* MoHf3N4 (P-6m2): r²SCAN mean atomic volume 11 Å^3/atom
* AlB2-type MgB2 (P6/mmm), -1.5% uniaxial strain along [11-20], other dimensions held: PBEsol average distance from each atom to its closest neighbor 1.993 Å, shortest center-to-vertex distance in the B coordination polyhedron 1.753 Å, maximum first-shell bond length around boron 1.758 Å
* fluoroperovskite CaCsF3, at 2 GPa: PET-OMat-S (machine-learned potential) orientation-averaged phonon thermal conductivity at 300 K 2.864 W m⁻¹ K⁻¹, lattice thermal conductivity (κ_xx + κ_yy + κ_zz)/3 at 300 K with one isotope per element 2.878 W m⁻¹ K⁻¹
* PdLi (P-6m2): PET-OMAD-S (machine-learned potential) mean atomic volume 13 Å^3/atom; vs measured: volume = 13.76 Å³/atom (diffraction)